CaMn2P2 (P-3m1): theory against experiment

### Lattice constant a
| source | value | notes |
|---|---|---|
| r2SCAN meta-GGA | 3.885 Å | calculated |
| expt. | 4.096 Å | X-ray diffraction |
| expt. | 4.097 Å | trigonal CaAl2Si2-type, 293 K, single crystal XRD |

### Lattice constant c
| source | value | notes |
|---|---|---|
| r2SCAN meta-GGA | 6.808 Å | calculated |
| expt. | 6.847 Å | trigonal CaAl2Si2-type, 293 K, single crystal XRD |
| expt. | 6.848 Å | X-ray diffraction |
| expt. | 6.856 Å | trigonal CaAl2Si2-type, single crystal, 300 K, single-crystal XRD |